DFT results

compound; space group; system; functional; result; expt.
trigonal TiW3C2N2; P3m1; B-on-C substitution (next to 6 W), 1 of 8 replaced; DFT-PBEsol; near-Fermi-level density of states (DOS, window half-width ≈ 0.4 eV) 0.295 states/eV per atom; -
fcc Ir; Fm-3m; -; DFT-PBEsol; "near-Fermi-level density of states (DOS, window half-width ≈ 0.4 eV) 0.938 states/eV per atom; direction-averaged ω_p 10.76 eV; ρ_0λ averaged over transport directions 3.654 10⁻¹⁶ Ω m²"; Ir (Fm-3m): product of resistivity and mean free path = 3.8 10⁻¹⁶ Ω m² (film, 295 K, by Fuchs' model, Fuchs-Sondheimer fit of resistivity against thickness)